| compound | symmetry | system | theory | remark | result | lab value |
|---|---|---|---|---|---|---|
| delafossite AgFeO2 | R-3m, #166 | neutral O-site vacancy, O-rich limit | r2SCAN+U | - | defect formation enthalpy ΔH_f 3.93 eV | - |
| Mg4Te3Se | P-4m2 | - | the Wannier-Mott model (on r2SCAN's masses and permittivity) | by the Wannier-Mott model | computed E_b of the optical-gap exciton 0.10 eV | - |
| Fe2CoRu | Fm-3m | (110) surface, slab: large | the study of adsorption in BEEF-vdW (on RPBE's structures) | - | BEEF-vdW error estimate for E_ads(N) 0.34 eV; BEEF-vdW error estimate for E_ads(O) 0.25 eV; BEEF-vdW ensemble uncertainty in the adsorption energy difference between N and O 0.23 eV | - |
| Zr2W3Si (zirconium tungsten silicide) | P6_3/mmc, #194 | (10-10) surface plane | r²SCAN | - | E_surf 2.60 J/m² | - |
| W2GaB2 (tungsten gallium boride) | Pmmn, #59 | - | r²SCAN | - | bulk modulus B 281 GPa | - |
| Mg8Ge3SiO16 | P-4m2, #115 | - | r²SCAN | - | magnetic moment 0.00 μ_B/atom | - |
| CuSeO4 | P-1, #2 | - | r2SCAN+U+rVV10 | - | magnetic moment 0.00 μ_B/atom | - |
| Sc3Te4 (scandium telluride) | R-3m, #166 | - | r2SCAN+rVV10 | - | magnetic moment 0.00 μ_B/atom | - |
| Ti2Ta3Au2 | I4/mmm | (001) surface | r²SCAN | - | work function 4.57 eV | - |
| Sb3Te2S | P-3m1, #164 | - | r2SCAN+rVV10 | - | G-modulus 20 GPa; Young's modulus 49 GPa | - |
| Ba2GaTaO6 (barium gallium tantalum oxide) | Fm-3m, #225 | - | evGW0 | - | computed band gap 6.22 eV | - |
| SrCuScS3 (strontium copper scandium sulfide) | Cmcm, #63 | - | HSE | - | computed band gap 1.89 eV | band gap = 2.24 eV (powder, diffuse reflectance) |
| Se2S | C2, #5 | - | r²SCAN | - | average volume per atom 28.6 A^3/atom | - |
| Rb4InHf3SbO12 | P3m1 | - | GGA-PBEsol | - | average volume per atom 14.2 A^3/atom | - |
| Co3Au2HgSn2 intermetallic | Fmmm, #69 | - | r²SCAN | - | magnetic moment 0.60 μ_B/atom | - |
| Sc2IF5 | Pbam, #55 | - | r²SCAN | - | magnetic moment 0.00 μ_B/atom | - |
| CsAl2SbTe2(001) | P-4m2, #115 | - | HSE06, as a correction to r2SCAN+rVV10 | - | IP_HSE06 2.03 eV; EA (HSE06, most stable surface) 0.29 eV | - |
| Sr2Ca2GeTe2(011) | Fdd2, #43 | - | r2SCAN+rVV10 | - | E_surf 0.71 J/m² | - |
| PaO(BO3) | Amm2, #38 | - | r2SCAN+rVV10 | - | average volume per atom 15.1 A^3/atom | - |
| hexagonal Sm2O3 | P-3m1, #164 | O-site vacancy | the study of a defect in DD-RSH-CAM (on r2SCAN's structures) | 4f levels left out | donor ionization energy of the anion vacancy relative to the conduction band edge from DD-RSH-CAM 1.62 eV; DD-RSH-CAM acceptor transition level of the defect relative to the valence band maximum 5.72 eV; depth of the deepest CTL from the closest band edge (DD-RSH-CAM functional) 1.86 eV | - |
| LiIn5Se8 (lithium indium selenide) | R-3m, #166 | - | G₀W₀@r2SCAN (with r2SCAN's spin-orbit coupling added) | - | computed G0W0+SOC direct band gap 0.83 eV; lowest direct bandgap relative to the fundamental bandgap (one-shot GW with spin-orbit interaction) 0.02 eV | - |
| BaBiO3 | Pnnm | - | r²SCAN | - | density 7.54 g/cc; E_compound − E_competing phases 71 meV atom⁻¹; cohesive energy 4.49 eV atom⁻¹ | BaBiO3 (orthorhombic): density = 7.88 g/cm³ |
| LaIr2B2 (lanthanum iridium boride) | Fddd, #70 | (011) surface plane | r²SCAN | - | E_surf 1.74 J/m² | - |
| MnTiO4 | P21212 | - | r2SCAN+U | - | average volume per atom 9.7 A^3/atom | - |
| RhIr3Si2 | P-4m2 | (100) surface | r²SCAN | - | E_surf 2.16 J/m² | - |
| Zr6Pd7Sn10 intermetallic | C222, #21 | - | r²SCAN | - | G-modulus 54 GPa; Young's modulus 138 GPa | - |
| In3Te2 (indium telluride) | P-3m1, #164 | NM calculation | r2SCAN+rVV10 | - | average volume per atom 31.9 A^3/atom | - |
| NaCuSnTe2 (sodium copper tin telluride) | Pnma, #62 | - | r2SCAN+rVV10 | - | heat of formation -0.43 eV atom⁻¹ | - |
| AcRu2Ge2 (actinium ruthenium germanide) | I4/mmm, #139 | - | r²SCAN | - | γ (most stable face and termination) 0.83 J/m²; WF of the most easily formed facet in its most stable termination 2.17 eV | - |
| C40 TaGe2 | P6_422, #181 | - | GGA-PBEsol | - | magnetic moment 0.00 μ_B/atom | - |
| Ti2GeO6 | C2/m, #12 | - | r2SCAN+U | - | magnetic moment 0.00 μ_B/atom | - |
| Ti3Ru5B2 | P4/mbm | (110) surface | r²SCAN | - | E_surf 2.77 J/m² | - |